Computed values

crystal, symmetry, system, measured, method, remark, EA [eV]
AgP2BiS6, -, nanosheet, -, PBE, doubtful, 4.18
InBP2, P3m1, "(11-20) surface, 7.3 Å film", -, PBE, -, 4.25
WSSe, P-3m1, "sheet, 4 layers", -, LDA, -, 3.60
InGaS2, P-3m1, "sheet, 2 layers", -, r2SCAN+D3(BJ), -, 4.47
GaAlAs2, Cm, "(010) surface, 6.0 Å film", -, LDA, -, 5.02
příbramite (CuSbSe2), Pnma, "(010)-oriented surface, 8.1 Å thick film", "CuSbSe2 (Pnma): electron affinity = 3.84 eV (hydrazine solution-processed film, from valence band edge plus gap)", r²SCAN, -, 4.55
Mg2AsI, R3m, "(11-20)-oriented surface, 8.9 Å thick film", -, PW91, -, 3.79
β-InSe, P63/mmc, "nanosheet, 2 ML", "InSe (layered, R3m): electron affinity = 4.45 eV (few layers)", PBEsol+D3, -, 4.48